Co2PdNi4 (space group I4mm)
functional: PBEsol
density of states within about 0.2 eV of the Fermi energy: 1.331 states/eV per atom
electron spin polarization in an energy window around EF: -75.86 %
largest atomic spin magnetic moment: 1.797 μ_B

Ag2CoAu9 (space group C2/m)
functional: optB86b-vdW
remark: doubtful: it includes the strain energy of another functional's geometry
ΔHf: 0.0 eV per atom

La2Co4InGa3 (space group P-4m2), ε_[001] = +0.5%, uniaxial
functional: r2SCAN
density of states within about 0.2 eV of the Fermi energy: 0.602 states/eV per atom
energy difference ΔE with respect to the unstrained lattice: 0.075 meV/atom
uniaxial normal stress (compression negative): 0.462 GPa

2H-tungsten disulfide (space group P6_3/mmc), [11-20]–[1-100] shear strain: +2.4%
functional: r2SCAN+rVV10
calculated direct band gap: 2.002 eV
experimental value: WS2 (P63/mmc): smallest direct gap 1.97 eV (roughly, as the A exciton's energy, at an unstated temperature, by spectroscopic ellipsometry, on exfoliated multilayer flakes)

AgLiAl2Te4 (space group I-4)
functional: HSE06
calculated direct band gap: 2.736 eV

MoS2 (molybdenum disulfide) (space group C2/m)
functional: rVV10
ΔHf: -0.8 eV per atom
experimental value: MoS2 (P63/mmc): formation enthalpy -65.8 kcal/mol (298 K)

InBi (indium bismuthide) (space group P-6m2)
functional: rev-vdW-DF2
ΔHf: 0.1 eV per atom

alpha-oxygen (O), under 1.5 GPa
functional: mBJ
remark: doubtful
directionally averaged hole effective mass (harmonic mean): 7.135 mₑ

CAsF5N2OSe2 (space group P2_1/c)
functional: N12
calculated direct band gap: 2.387 eV

Pd7Al3 (space group C2/m)
functional: HSE06
calculated VBM–CBM gap: 0.0 eV

CrRu5 (space group Cmmm)
functional: MACE-MPA-0 (machine-learned potential)
VRH shear modulus G: 177.0 GPa
Young's modulus (Voigt–Reuss–Hill average): 441.8 GPa
Poisson's ratio (Hill): 0.248
vL (polycrystal): 6.857 km/s
polycrystalline transverse sound velocity: 3.970 km/s
Debye temperature from elastic wave velocities: 547.8 K

ScInGaAlSe6 (space group R3)
functional: r2SCAN
me*: 0.57 mₑ